Calculated properties

According to PBEsol, beta-silicon nitride (under biaxial strain of +1.2% in the (0001) plane) has a lattice parameter along the a axis of 7.716 Å, a c lattice constant of 2.897 Å, a ρ of 3.119 g/cm3, a mean distance to the closest neighbouring atom of 1.746 Å, a shortest Si nearest-neighbour distance of 1.746 Å and a distance from silicon to the furthest atom in its first coordination sphere of 1.755 Å. Measurements on unstrained Si3N4 (β, P63/m) find a = 7.606 Å and a density of 3170 kg/m³. At the PBE level, orthorhombic zirconia (ZrO2) in Pca2_1 ([001] axis strained uniaxially by +2.25%) shows a lattice parameter along the a axis of 5.304 Å, a b of 5.066 Å, a c lattice constant of 5.244 Å, a ρ of 5.808 g/cm3, a mean distance to the closest neighbouring atom of 2.077 Å and a shortest Zr nearest-neighbour distance of 2.043 Å. Measurements on ZrO2 (Pca21) find a = 5.26, b = 5.068, c = 5.077 Å (diffraction, on the paper's own axes). Measurements on unstrained ZrO2 (phase not stated) find a density of 6.1 g/cm³ (structural zirconia ceramic). According to PBE, cubic NiFe in Pm-3m (external pressure of 7.5 GPa) has a lattice parameter along the a axis of 2.820 Å, a ρ of 8.480 g/cm3 and a mean distance to the closest neighbouring atom of 2.442 Å. As measured, NiFe (tetrataenite, P4/mmm) at ambient pressure has a density of 8.28 g/cm³. According to PBE, trigonal ordered Mg0.25Zn0.75O in P3m1 ([0001] axis strained uniaxially by -2%) has a lattice parameter along the a axis of 3.313 Å, a c lattice constant of 10.31 Å, a ρ of 4.819 g/cm3, a mean distance to the closest neighbouring atom of 1.996 Å, a shortest O nearest-neighbour distance of 1.984 Å and a distance from oxygen to the furthest atom in its first coordination sphere of 2.013 Å. According to PBEsol, tetragonal Cu2ZnHfSe4 in I-4 ([001] axis strained uniaxially by -2%) has a lattice parameter along the a axis of 5.671 Å, a c lattice constant of 11.12 Å, a ρ of 6.381 g/cm3, a mean distance to the closest neighbouring atom of 2.419 Å, a shortest Se nearest-neighbour distance of 2.397 Å and a distance from selenium to the furthest atom in its first coordination sphere of 2.522 Å. According to PBE, magnesium metasilicate ilmenite has a lattice parameter along the a axis of 4.796 Å, a c lattice constant of 13.73 Å, a ρ of 3.655 g/cm3, a mean distance to the closest neighbouring atom of 1.836 Å, a shortest Si nearest-neighbour distance of 1.792 Å and a distance from silicon to the furthest atom in its first coordination sphere of 1.852 Å. Experimentally, MgSiO3 (R-3) has a = 4.728, c = 13.559 Å (ilmenite type) and a density of 3.8 g/cm³ (akimotoite). At the LDA level, tetragonal Mg2PbSbBr3 in P4/mmm (external pressure of 0.5 GPa) shows a lattice parameter along the a axis of 5.744 Å, a c lattice constant of 5.932 Å, a ρ of 5.236 g/cm3, a mean distance to the closest neighbouring atom of 2.872 Å, a shortest Mg nearest-neighbour distance of 2.872 Å and a distance from magnesium to the furthest atom in its first coordination sphere of 2.966 Å. According to PBE, orthorhombic W3O8 in Cmmm has a lattice parameter along the a axis of 6.554 Å, a b of 10.32 Å, a c lattice constant of 3.820 Å, a ρ of 8.734 g/cm3 and a mean distance to the closest neighbouring atom of 1.926 Å.